Formula, Symmetry, Case, Method, Remark, Result
Dy3Rh2Ga9 intermetallic, Immm, (001) face, r²SCAN, "on (001), with the saddle 0.56 eV below the gas", r2SCAN activation energy for H2O dissociation from the gas phase 0.00 eV
strontium copper oxide (Sr4Cu2O7), C2/m, -, r2SCAN+U, -, largest local moment 0.34 Bohr magnetons; μ_0M_s 0.00 T; magnitude of the spin polarization at the Fermi level 0.00 %; energy by which FM order is favored over the best competing order -7 meV per magnetic atom
aluminium telluride (Al2Te3), R-3m, -, r2SCAN+D4, -, E_exfol 14.7 meV/Å²; exfoliation energy per unit area without the van der Waals term 3.52 meV/Å²
Fe4Ni3 intermetallic, P-1, (012) face, r2SCAN+rVV10, -, surface energy 2.8 J/m²
zirconium aluminum silicide (ZrAl2Si), I-4m2, (112) face, r²SCAN, -, H adsorption energy (r2SCAN) -0.605 eV; DFT-r2SCAN CO adsorption energy -1.42 eV; r2SCAN adsorption energy of H relative to that of CO 0.82 eV
LiAg15Al16Se8S24, P1, -, r2SCANh, -, computed E_gap 3.0 eV
MgZn4Fe4Rh3O16, C2/m, -, HSE, -, computed E_gap 0.0 eV
terbium platinum silicide (Tb3Pt2Si3), Cmcm, pH: 7, "a Pourbaix diagram (r2SCAN, with tabulated energies of ions and oxides)", -, "aqueous decomposition free energy ΔG_pbx at 1.23 V and pH 7 6.13 eV/atom; dissolved plus gaseous atom fraction on an O- and H-free basis (pH = 7, E = 1.23 V) 50 %; volume of O-bearing solid corrosion products normalized to the volume of material consumed (pH 7, 1.23 V) 0.8"
niobium germanide (NbGe), P213, -, r²SCAN, -, shear modulus G 83 GPa; elastic modulus (E) 215 GPa
magnesium manganese oxide (Mg2Mn3O8), P63mc, "ion: O, by: vacancy, directions: 1", "r2SCAN+U (on a learned potential's structures, which DFT didn't relax again where its forces were small, with any size correction from that potential's own relaxations)", here with no correction for the supercell's size, migration energy for vacancy-mediated O diffusion along the most favorable pathway 1.67 eV
MgCdTe2, P-4m2, -, NEVPT2, -, Co²⁺ ⁴A_2 → ⁴T_1(F) transition energy 0.631 eV; Co²⁺ ⁴A_2 → ⁴T_1(P) transition energy 2.24 eV
CaMg3Si4O12, C2, -, r2SCAN+rVV10, -, ΔEf -3.2 eV/atom